First-principles data

| Crystal | Symmetry | Case | Functional | Volume [Å³ per atom] | expt. |
|---|---|---|---|---|---|
| Al5N2PAs2 | R3m | ordering with R3m symmetry, 10% of pairs unlike | DFT (r2SCAN) | 17.0 | - |
| PtB | I4/mmm | - | PET-OMat-S (machine-learned potential) | 14.0 | PtB (P63/mmc): volume 9.91 Å³/atom (diffraction) |